Computed values

Q: What does DFT-HSE06 give for triclinic TiCoLi2O4 [P-1]?
A: The theoretical band gap is 2.73 eV.

Q: What does DFT-HSE06 give for stishovite (SiO2) [P42/mnm]?
A: The theoretical band gap is 7.79 eV.
Experiment gives it an optical gap of 8.75 eV (single crystal, 290 K, optical absorption threshold).